Calculated properties

NiPd3Ag (C2/c); DFT (PBEsol) (remark: doubtful: it relaxed to a cell whose proportions differ from the given one's by over 8%); DOS near EF (about ±0.4 eV) 1.330 states/eV per atom; spin polarization near EF -41.91 %; Voigt–Reuss–Hill shear modulus 55.67 GPa; Hill-averaged Young's modulus 151.6 GPa; maximum zone-centre vibrational frequency of the computational cell 241.3 cm^-1; largest atomic spin magnetic moment 0.824 μ_B
AgInGeS4 (I-4); DFT (PBEsol); static k value 10
YCd2 (P6/mmm); DFT-LDA; atomic volume 23 A^3/atom [experimental value: YCd2 (P-3m1): volume = 24.09 Å³/atom (diffraction)]
ZrWS2Te2 (P3m1); rev-vdW-DF2; min. optical phonon freq. at Γ (imag. as negative) 19.58 cm^-1
TiNi2 (Cmcm); HSE06 hybrid DFT (remark: without LO-TO splitting); maximum zone-center phonon frequency (no LO-TO splitting) 300 cm^-1
Ga4NP2As (Cm), ε_biax = +2.4% in the (001) plane; DFT (PBEsol); min. optical phonon freq. at Γ (imag. as negative) 74.58 cm^-1
HgGa4Sb4Te (R3m), [11-20] axis strained uniaxially by +2%; DFT (PBEsol); min. optical phonon freq. at Γ (imag. as negative) 20.98 cm^-1
NbZn (P4/mmm); r2SCAN+SOC; formation energy from the elements -0.1 eV atom⁻¹
InGa2AlAsSb3 (Cm); DFT (PBEsol) (remark: doubtful: the gap is so narrow that the bands may be inverted); hole conductivity effective mass (directional harmonic mean) 0.048 m_0
ZrNi2Si2 (I4/mmm), -1.2% biaxial strain in the (001) plane; DFT (PBEsol) (remark: without LO-TO splitting); maximum zone-center phonon frequency (no LO-TO splitting) 505 cm^-1
Cu2ZnPbSe4 (I-42m); HSE06 hybrid DFT (remark: doubtful: it includes the strain energy of another functional's geometry); formation energy from the elements -0.4 eV atom⁻¹
Ta3Rh (Fm-3m); MS0; atomic volume 16 A^3/atom
AlGa5N6 (R3); GAM; atomic volume 12 A^3/atom
MgCuAl (Imma), under an applied pressure of 15 GPa; HSE06 hybrid DFT; atomic volume 14 A^3/atom
ordered Mn3In0.5Ga0.5C (Fm-3m), [001] axis strained uniaxially by -1%; DFT (PBEsol) (remark: without LO-TO splitting); maximum zone-center phonon frequency (no LO-TO splitting) 743 cm^-1
cyclohexasulfur (S), under an applied pressure of 2 GPa; SevenNet-l3i5+D3(BJ) (machine-learned potential) (remark: doubtful: it relaxed to a cell whose proportions differ from the given one's by over 8%); min. optical phonon freq. at Γ (imag. as negative) 71.74 cm^-1